First-principles data

We ran r2SCAN on ScHf2Zr3N6 in C2/m and found that its absolute value of eQV_zz/h at the hafnium nucleus is 184 MHz and its highest ν_NQR(Hf) is 38.9 MHz.
We ran r2SCAN on ZrNi2Zn in P63/mmc and found that its dNN(Ni–Zn) is 2.44 Å and its dNN(Zr–Ni) is 2.68 Å.
When RbTlHg2Se4 in I222 is calculated with r²SCAN+rVV10, the ΔHf is -0.5 eV/atom.
When Ni9CuSb2 in P4/mmm is calculated with r2SCAN, the B0 is 190 GPa.
When Sc4Ru3Sn in R-3m is calculated with r2SCAN, the mean Bader charge on scandium atoms is 1.49 e, the mean Bader charge on ruthenium atoms is -1.60 e and the mean Bader charge on tin atoms is -1.13 e.
We ran r2SCAN on CaNi4P3 in P4/mmm and found that its interband contribution to ε2 at 3 eV is 9.7 and its interband contribution to ε2 at 5 eV is 8.1.
When RbErP2O7 in P21/c is calculated with r2SCAN (remark: 4f levels left out), the band-gap shift per unit pressure is 101 meV/GPa, the theoretical band gap volume deformation potential is -3.57 eV, the theoretical volume deformation potential of the minimum direct band gap is -5.17 eV and the bulk modulus of elasticity is 35.3 GPa.
We ran r²SCAN+rVV10 on La6GeS5 in C2/m and found that its elastic stiffness C44 is 66.6 GPa, its elastic stiffness C55 is 66.3 GPa, its elastic stiffness C66 is 46.7 GPa, its elastic stiffness C15 is -27.4 GPa, its elastic stiffness C25 is 27.1 GPa and its elastic stiffness C35 is 0.1 GPa.
We ran r²SCAN+U shifted to the HSE06 gap on Ac2NiOsO8 in P-1 and found that its refractive index at 589 nm at 15° to the c axis is 2.39, its refractive index at 589 nm in a direction 11° from the b axis is 3.39 and its refractive index nearly perpendicular to (100) at a wavelength of 589 nm is 3.67.
When C16H13ClOS in Cc is calculated with r²SCAN+rVV10, the dNN(C–H) is 1.08 Å, the dNN(C–O) is 1.23 Å, the nearest-neighbour C–C distance is 1.35 Å, the dNN(C–Cl) is 1.74 Å and the dNN(C–S) is 1.75 Å.
We ran r²SCAN+U+rVV10 on CuSO4 in P21/m and found that its average volume per atom is 12 Å³ per atom. Measurements on CuSO4 (Pnma) find a volume of 11.30 Å³/atom (diffraction).
We ran r2SCAN on RuAl8 in I4/mmm and found that its plasma energy is 6.16 eV, its root mean square (RMS) electron velocity on the Fermi surface is 7.30 ×10⁵ m/s, its ρ·λ is 10.1 ×10⁻¹⁶ Ω m², its ωp,min is 5.55 eV, its maximum plasma frequency is 7.22 eV and its ρ × λ (best axis) is 7.99 ×10⁻¹⁶ Ω m².
We ran r2SCAN on NiZnGa2 in Cmcm and found that its Vzz at the Ni nucleus is 1.29 ×10²¹ V/m², its electric field gradient asymmetry η at the nickel nucleus is 0.57, its absolute value of eQV_zz/h at the nickel nucleus is 5.05 MHz, its highest ν_NQR(Ni) is 2.66 MHz, its Vzz at the Zn nucleus is -6.28 ×10²¹ V/m² and its electric field gradient asymmetry η at the zinc nucleus is 0.38.
We ran r²SCAN+rVV10 on Tl3GdBr6 in P21/c and found that its mean Bader atomic volume of thallium is 31.9 Å³, its mean Bader atomic volume of gadolinium is 17.0 Å³ and its mean Bader atomic volume of bromine is 39.0 Å³.
When TaV3C2As2 in P3m1 is calculated with r2SCAN, the plasma energy is 4.03 eV, the root mean square (RMS) electron velocity on the Fermi surface is 4.00 ×10⁵ m/s, the ρ·λ is 12.7 ×10⁻¹⁶ Ω m², the ωp,min is 3.84 eV, the maximum plasma frequency is 4.37 eV and the ρ × λ (best axis) is 11.1 ×10⁻¹⁶ Ω m².
When TiVSe3 in R-3 is calculated with r2SCAN, the mean Bader atomic volume of titanium is 9.8 Å³, the mean Bader atomic volume of vanadium is 11.2 Å³ and the mean Bader atomic volume of selenium is 27.4 Å³.
When LaNiAl4 in Cmcm is calculated with r2SCAN, the 5d orbital population per La atom (occupied states) is 2.6, the DOS-weighted average of E − EF over occupied La 5d states is -2.44 eV, the 4f orbital population per La atom (occupied states) is 0.2, the DOS-weighted average of E − EF over occupied La 4f states is -1.57 eV, the 3d orbital population per Ni atom (occupied states) is 8.9 and the DOS-weighted average of E − EF over occupied Ni 3d states is -2.46 eV.
We ran r2SCAN on HfTi5Pt6 in Cmmm and found that its plasma energy is 5.03 eV, its root mean square (RMS) electron velocity on the Fermi surface is 5.22 ×10⁵ m/s, its ρ·λ is 10.7 ×10⁻¹⁶ Ω m², its ωp,min is 4.44 eV, its maximum plasma frequency is 5.89 eV and its ρ × λ (best axis) is 8.09 ×10⁻¹⁶ Ω m².
We ran r2SCAN on Sr2MgIr3Ga4 in P-4m2 and found that its orbital-resolved DOS at EF for Sr 4d (eV⁻¹ per Sr atom) is 0.38, its orbital-resolved DOS at EF for Ir 5d (eV⁻¹ per Ir atom) is 0.54, its orbital-resolved DOS at EF for Ga 4s (eV⁻¹ per Ga atom) is 0.068 and its orbital-resolved DOS at EF for Ga 4p (eV⁻¹ per Ga atom) is 0.51.
When BaGeN2 in I-42d is calculated with r2SCAN, the average volume per atom is 16 Å³ per atom.
We ran r2SCAN on Sr2Pd4In3Ge in P-4m2 and found that its ρλ product along the least favorable axis is 30.1 ×10⁻¹⁶ Ω m².
When V3O5 in P-1 is calculated with r²SCAN+U shifted to the HSE06 gap, the refractive index at 589 nm in a direction 21° from the b axis is 3.02, the refractive index at 589 nm at 28° to the c axis is 3.13 and the refractive index n at 56° from [100] (λ = 589 nm) is 3.75.
When Mg2PdPt in Fm-3m is calculated with r2SCAN, the bare conduction-electron plasma energy Ep is 7.26 eV, the lowest-energy plasmon is 15.16 eV, the −ε1/ε2 at 633 nm is 0.97, the solar energy absorption of an opaque layer is 25 %, the visible transmittance T_vis at a film thickness of 10 nm is 35 % and the avg. Im ε_inter for λ from 800 to 2500 nm is 22.
When La5In4Ge in P4/mmm is calculated with r2SCAN, the L* is 82, the CIELAB a* is -2, the b* is 2 and the C*ab is 3.
We ran r²SCAN+rVV10 shifted to the HSE06 gap on C10H9NO5S in P-1 and found that its refractive index at 589 nm in a direction 31° from the b axis is 1.58, its refractive index n at 54° from [100] (λ = 589 nm) is 1.82 and its refractive index at 589 nm at 34° to the c axis is 1.85.
We ran r2SCAN on PtS2 in Pnma and found that its effective mass of holes in the a direction is 0.76 m₀, its m*h,∥c is 1.5 m₀ and its b-axis hole effective mass is 2.3 m₀.
When Zr3Rh4Zn in R-3m is calculated with r2SCAN, the orbital-resolved DOS at EF for Zr 4d (eV⁻¹ per Zr atom) is 0.67, the orbital-resolved DOS at EF for Rh 4d (eV⁻¹ per Rh atom) is 0.75 and the orbital-resolved DOS at EF for Zn 3d (eV⁻¹ per Zn atom) is 0.008.
We ran r2SCAN on Ba4ZnGa3 in Pmm2 and found that its Vzz at the Zn nucleus is -8.11 ×10²¹ V/m², its electric field gradient asymmetry η at the zinc nucleus is 0.19, its absolute value of eQV_zz/h at the zinc nucleus is 23.9 MHz and its highest ν_NQR(Zn) is 7.13 MHz.
We ran r2SCAN on Ca2AgP in P21/m and found that its mean Bader charge on calcium atoms is 1.40 e, its mean Bader charge on silver atoms is -1.03 e and its mean Bader charge on phosphorus atoms is -1.77 e.
When Y2Ni3RuGa4 in P-4m2 is calculated with r2SCAN, the ΔHf is -0.6 eV/atom.
When SrY5In6 in Immm is calculated with r2SCAN, the 4d orbital population per Y atom (occupied states) is 2.1, the DOS-weighted average of E − EF over occupied Y 4d states is -1.98 eV, the 5s orbital population per In atom (occupied states) is 1.2, the DOS-weighted average of E − EF over occupied In 5s states is -5.79 eV, the 5p orbital population per In atom (occupied states) is 2.3 and the DOS-weighted average of E − EF over occupied In 5p states is -2.09 eV.
We ran r2SCAN on double perovskite Ca2ScOsO6 and found that its electron DOS mass mde is 2.2 m₀, its NC (300 K) is 8e+19 cm⁻³, its energy distance to the next-lowest conduction band with the same spin orientation is 0.36 eV, its effective mass of a hole (m*h) is 3.1 m₀, its density of states effective mass of holes is 3.4 m₀ and its valence band effective density of states Nv at 300 K is 1.6e+20 cm⁻³.